Calculated properties

With r²SCAN, we obtain for monoclinic Rb2AuCuSe2 (C2/m) (+1% uniaxial strain along [100]) a strain energy of 0.299 meV/atom and a stress along the uniaxial loading direction (positive for tension) of 0.278 GPa.

With r²SCAN, we obtain for hexagonal CdZrAg (P63/mmc) an E_f of -0.1 eV atom⁻¹.

Calculations on RbScIn2Cl6 (R3) with WC (remark: doubtful: it includes the strain energy of another functional's geometry) yield an E_f of -1.6 eV atom⁻¹.

Calculations on tetragonal Nb2RuAg (P4/mmm) (on the lattice of Nb2RuNi) with HSE yield a calculated band gap of 0.0 eV.

With r²SCAN, we obtain for hexagonal CsNdS2 (P63/mmc) a net magnetization of 0.8 Bohr magnetons per atom.

Calculations on hexagonal CaRh3Ga2 (P6/mmm) with r²SCAN yield a 300 K lattice-scattering resistivity in the basal plane of 66.48 μΩ·cm, a phonon-limited resistivity along the c axis at 300 K of 7.875 μΩ·cm, an electron-phonon coupling parameter of 0.815 and a conduction-electron mean free path at 300 K of 7.369 nm.

With r2SCAN+SOC, we obtain for hexagonal Zr2InN (P63/mmc) (-0.75% uniaxial strain along [0001]) an atomic volume of 17 Å³/atom.

Calculations on tetragonal K3CdH5 (I4/mcm) with mBEEF yield an average electron effective mass of 0.64 m0.

With evGW@r2SCAN, we obtain for trigonal ScKTe2 (P-3m1) a calculated direct band gap of 3.144 eV.

With GGA-PBEsol, we obtain for 2-MnP4 a calculated band gap of 0.4 eV. In the lab, MnP4 (monoclinic 8-layer (8L), C2/c) shows a band gap of 0.28 eV (single crystal, thermal gap, twice the resistivity activation energy, resistivity vs temperature).

Calculations on rhombohedral Mg2AsI (R3m) with MACE-MPA-0 (machine-learned potential) (remark: without LO-TO splitting) yield a highest optical phonon frequency at Γ of 274 1/cm.

Calculations on rhombohedral Mg2CdZn2S5 (R3m) with vdW-DF-cx (remark: doubtful: it includes the strain energy of another functional's geometry) yield an E_f of -1.1 eV atom⁻¹.

With HISS, we obtain for cubic TiNb2 (Fd-3m) a calculated band gap of 0.0 eV.

With r²SCAN, we obtain for MgAu2SiSe4 (Pmn21) a lowest zone-centre optic mode frequency (negative when imaginary) of 25.49 1/cm, a mean electronic dielectric constant ε∞ of 6.961 and a n∞ (orientational average) of 2.639.

With DSH+SOC, we obtain for NaAcSbH (P-6m2) (-1% uniaxial strain along [0001]) a calculated band gap of 1.1 eV.

Calculations on Sr5Te3SSe (Cm) with HSE yield an atomic volume of 34 Å³/atom.

Calculations on tetragonal YRu2GeSi (I4mm) with GGA-PBEsol yield an elastic stiffness coefficient c33 of 229.7 GPa, an elastic stiffness coefficient c44 of 67.22 GPa, a Drude plasma energy ħω_p averaged over directions of 4.475 eV, an in-plane Drude plasma frequency of 3.913 eV, a Drude ħω_p (c-axis component) of 5.427 eV and a bulk resistivity × MFP, directional mean of 13.14 10⁻¹⁶ Ω m².

Calculations on orthorhombic Sr2MnO3 (Immm) (-0.5% uniaxial strain along [010]) with MS1 yield a net magnetization of 0.5 Bohr magnetons per atom.

With r²SCAN, we obtain for 2H-CuGaO2 (P63/mmc) a lattice constant a of 2.966 Å, a lattice parameter c of 11.43 Å, a density ρ of 6.302 g/cm3, an avg. NN distance rNN of 1.884 Å and a minimum distance from Cu to any other atom of 1.850 Å. Experiment gives CuGaO2 (R-3m) a density of 6.034 g/cm³ (X-ray).

Calculations on tetragonal MgTiPt2 (P4/mmm) with r2SCAN+SOC yield a net magnetization of 0.1 Bohr magnetons per atom.

Calculations on 2H-Ge (+1.6% biaxial strain in the (0001) plane) with GGA-PBEsol yield an atomic volume of 23 Å³/atom. When unstrained Ge (Fd-3m) is measured, the volume is 22.63 Å³/atom (diffraction).

With r²SCAN, we obtain for WC-type RuB a density of states N(E) averaged over approximately EF ± 0.2 eV of 0.261 states/eV per atom, an average Fermi velocity of 7.023 10⁵ m/s, a Drude plasma energy ħω_p averaged over directions of 5.981 eV, an in-plane Drude plasma frequency of 6.825 eV, a Drude ħω_p (c-axis component) of 3.762 eV and a bulk resistivity × MFP, directional mean of 10.34 10⁻¹⁶ Ω m².

With HSE, we obtain for hexagonal Sc3CoAl3Ge2 (P-62m) an E_f of -0.8 eV atom⁻¹.

Calculations on rhombohedral CdHg3ZnTe5 (R3m) with PET-OMat-S (machine-learned potential) yield a bulk modulus B of 33 GPa.